First-principles data

* ScPdAuZn (F-43m), (110) surface, 9.0 Å film: HSE06 workfunction 4.06 eV
* In$_3$Se$_4$, two-dimensional (2D) nanosheet: HSE06 workfunction 5.07 eV
* monoclinic VZrS$_2$Se$_2$ (P2/m), two-dimensional (2D) nanosheet, 1 monolayer: LDA workfunction 5.79 eV
* NiIr$_3$, (100) surface slab, about 8 Å thick, with ruthenium in place of the outermost iridium: r2SCAN workfunction 5.04 eV
* BaPdAlSi2 (I-4m2), (100) surface, 6.4 Å film: PBEsol workfunction 3.71 eV
* hexagonal SnPtCa(10-10) surface (P-62m), 6.4 Å thick film: HSE06 workfunction 2.66 eV
* HfAuN, (010) film, about 10 Å thick (on the ordered crystal's own axes): PBEsol workfunction 4.08 eV
* ordered PtSe$_{1.5}$Te$_{0.5}$, neutral V$_{\mathrm{Pt}}$ (next to 5 Se and 1 Te) in a sheet, 24 atoms/cell: HSE06+D3(BJ) (remark: doubtful) workfunction 5.33 eV
* orthorhombic IrFe$_3$(1 0 0) surface (Pmmn), 6.0 Å thick film: MS-PBEl (remark: doubtful) workfunction 4.95 eV
* tetragonal Ni$_2$RuW(1 0 0) surface (I-4m2), 3.7 Å thick film: r²SCAN+rVV10 workfunction 4.93 eV
* TcCl3 (C2/m), sheet, 3 layers: r2SCAN workfunction 5.59 eV
* tetragonal ordered Sr$_{0.5}$Ca$_{2.5}$Zn$_2$(1 1 0) surface (P4/mmm), 10.4 Å thick film: BEEF-vdW workfunction 3.09 eV
* hexagonal PdTiGe(11-20) surface (P-6m2), 10.6 Å thick film: r2SCAN workfunction 4.40 eV
* MoPd2 (Cmcm), (001) surface, 11.1 Å film: r2SCAN workfunction 4.95 eV
* hexagonal ordered Ba$_{0.5}$Ca$_{0.5}$As(11-20) surface (P-6m2), 9.4 Å thick film: r²SCAN+D4 (remark: doubtful) workfunction 2.58 eV
* PdGdSb, (10-10) surface slab, about 8 Å thick, with platinum in place of the outermost palladium: PBEsol workfunction 4.27 eV
* orthorhombic SnSi$_3$C(0 1 0) surface (Imm2), 3.8 Å thick film: r²SCAN+SOC workfunction 4.47 eV
* ordered Hf$_{0.25}$Zr$_{0.25}$Ti$_{0.5}$Se$_2$, As$_{\mathrm{Se}}$ (next to 2 Ti and 1 Zr) in a sheet, 1 out of 32: rev-vdW-DF2 workfunction 5.74 eV
* bcc vanadium metal(10-11) surface, 10.2 Å thick film: LDA workfunction 5.17 eV [measured: V (Im-3m): work function = 4.3 eV]
* tetragonal MnGe$_2$(1 0 0) surface (I4/mcm), 11.7 Å thick film: PBEsol workfunction 4.83 eV
* tetragonal AgLaMgCa(1 1 0) surface (P4mm), 8.0 Å thick film: PBEsol workfunction 3.12 eV
* monoclinic Pb$_3$S$_2$Se(0 1 0) surface (C2/c), 6.3 Å thick film: r2SCAN workfunction 4.37 eV
* cubic RuV$_3$(1 1 0) surface (Fm-3m), 4.2 Å thick film: mBEEF workfunction 4.55 eV
* HfCuGe2 (P4/nmm), (100) surface, 9.4 Å film: r2SCAN workfunction 4.49 eV